Computed values

* monoclinic Nb3 S1 Te7 W1 in #6: r2SCAN+rVV10 volume 25.7 Å³ per atom
* eta-AuSn4 in Ccce: revPBE+D3(BJ) volume 24.9 Å³ per atom; vs experiment: AuSn4 (Aea2): volume = 24.84 Å³/atom (diffraction)